Calculated properties

Crystal	Space group	System	Method	Remark	Result	experimental value
La4Y2O9	P3m1, No. 156	-	DFT-PBEsol	-	static permittivity 24	-
Pd8Zn	I4/mmm	-	DFT-PBEsol	-	energy of formation -0.2 eV per atom	-
HfPtAl	P6_3/mmc, No. 194	-	SevenNet-0 (machine-learned potential)	-	energy of formation -1.0 eV per atom	-
zinc blende mercury(II) telluride	-	+1.2% biaxial strain in the (001) plane	PET-MAD-S 1.6+D3(BJ) (machine-learned potential)	-	lowest optical phonon at the zone centre (negative if imaginary) 102.4 cm⁻¹; mean lattice thermal conductivity at 300 K 1.442 W/(m K); lattice thermal conductivity across the c axis at 300 K 1.481 W/(m K); lattice thermal conductivity along the c axis at 300 K 1.366 W/(m K); mean lattice thermal conductivity at 300 K with a single isotope of each element 1.447 W/(m K)	unstrained HgTe (sphalerite, F-43m): thermal conductivity 2 W/(m K) (300 K); unstrained HgTe (zincblende, F-43m): thermal conductivity 2.1 W/(m K) (polycrystal, 293 K, lattice part)
SrMn2Cl6	P-31m	-	BEEF-vdW	-	hole mass (harmonic mean over directions) 2.336 m_e; largest spin moment on one atom 4.508 μB	-
TmBi2O4Br	P4/mmm	+1.5% biaxial strain in the (001) plane, other dimensions held	v2-sregTM	-	density of states within about 0.2 eV of the Fermi level 0.649 states/eV per atom; spin polarisation near the Fermi level -100 %; largest spin moment on one atom 1.910 μB	-
ZrCo2P2	P-3m1, No. 164	+3% uniaxial strain along [11-20]	DFT (LDA)	-	calculated band gap 0.0 eV	-
PbZn3TeSSe2	Cm, No. 8	-	DFT (r2SCAN)	doubtful	hole mass (harmonic mean over directions) 0.687 m_e	-
BaAg2Se2	P-3m1, No. 164	-	vdW-DF2	-	energy of formation -1.0 eV per atom	-
Mg2Zn3S4Se	Imm2, No. 44	-	DFT-PBEsol	-	energy of formation -1.0 eV per atom	-
rhombohedral ScCuO2	-	-	sX-LDA	-	calculated smallest direct gap 4.191 eV	optical gap 3.88 eV (3-layer polytype, powder, UV-vis absorption spectra)
MgZn4Se5	I-4m2, No. 119	-4.5% biaxial strain in the (001) plane	DFT (r2SCAN)	-	static permittivity 9	-
sodium sulfhydrate	P2_1/m, No. 11	-	DFT-PBEsol	-	static permittivity 8	-
Sc2AuAl	P4/mmm, No. 123	-	vdW-DF2	-	density of states within about 0.2 eV of the Fermi level 0.731 states/eV per atom; mean Fermi velocity 3.232 10⁵ m/s	-
Cu2PbS2Se	Imm2, No. 44	-	rev-vdW-DF2	doubtful: it includes the strain energy of another functional's geometry	energy of formation -0.3 eV per atom	-
TaPt	Pmma, No. 51	-2% uniaxial strain along [001]	DFT (r2SCAN)	without LO-TO splitting	top optical phonon 178 cm⁻¹	-
InGa3P2Sb2	C2, No. 5	-	DFT-PBEsol	-	lowest optical phonon at the zone centre (negative if imaginary) 58.42 cm⁻¹	-
MgTiIrAl	F-43m, No. 216	+2.4% biaxial strain in the (001) plane	r2SCAN0	-	calculated band gap 2.3 eV	-
La2Ni2Zn	Immm, No. 71	-	DFT (r2SCAN)	-	electron-phonon coupling constant λ 0.790; electrons' mean free path at 300 K 2.397 nm	-
GaAl3	C2/m, No. 12	-	DFT (r2SCAN)	doubtful: two programs disagree under PBEsol	lattice constant a 9.447 Å	-
SnPd2Cu	Fm-3m, No. 225	-	TPSS	-	density of states within about 0.2 eV of the Fermi level 0.384 states/eV per atom; mean Fermi velocity 9.161 10⁵ m/s	-
AgAl5	Pmmm, No. 47	-	DFT-PBEsol	-	elastic Debye temperature 324.6 K	-
LiBSe2	I-42d	at 1.5 GPa	DFT (LDA)	-	volume 17 Å³ per atom	-
NbIrCo	P6_3/mmc, No. 194	-	DFT-PBEsol	-	bulk modulus 289 GPa	-
SrTaP2O8	C2/m, No. 12	-	DFT-PBEsol	-	density of states within about 0.4 eV of the Fermi level 0.421 states/eV per atom; shear modulus (Hill average) 35.63 GPa; Young's modulus (Hill average) 91.12 GPa; Poisson's ratio (Hill average) 0.279; longitudinal speed of sound in a polycrystal 4.973 km/s; transverse speed of sound in a polycrystal 2.755 km/s	-
Mg2As2S4BrCl	Cm, No. 8	-	DFT-PBEsol	without LO-TO splitting	top optical phonon 366 cm⁻¹	-
AgAlSeS	I212121	-	DFT (LDA)	-	energy of mixing from AgAlSe2 and AgAlS2 in the I-42d structure 5.261 meV/atom	-
Sn6SiO8	F-43m, No. 216	at 5 GPa	hybrid DFT (HSE06)	-	lattice constant a 10.05 Å; density 5.673 g/cm³; mean distance to the nearest neighbour 1.924 Å; shortest distance from Si to its first shell of neighbours 1.631 Å; longest distance from Si to its first shell of neighbours 1.631 Å; change in volume -9.068 %	-
PtAg3	Pm-3m, No. 221	-1% uniaxial strain along [001]	hybrid DFT (HSE06)	-	density of states within about 0.2 eV of the Fermi level 0.255 states/eV per atom; mean Fermi velocity 10.98 10⁵ m/s; energy relative to the unstrained cell 0.155 meV/atom; uniaxial stress, positive in tension -0.448 GPa	-
SnSi5	I-4m2	-	PET-OMAD-S (machine-learned potential)	-	shear modulus (Hill average) 37.81 GPa; Young's modulus (Hill average) 97.38 GPa; elastic constant C11 136.4 GPa; elastic constant C12 38.07 GPa; elastic constant C13 57.00 GPa; elastic constant C33 111.3 GPa	-
TaZrSi	I4/mmm, No. 139	-	PET-OMat-S (machine-learned potential)	-	highest zone-centre vibration of the computed cell 378.9 cm⁻¹	-
elpasolite caesium silver bismuth bromide	-	+1.5% biaxial strain in the (001) plane, other dimensions held	PET-OMat-S (machine-learned potential)	-	energy relative to the unstrained cell 2.148 meV/atom; mean in-plane stress, positive in tension 0.576 GPa	-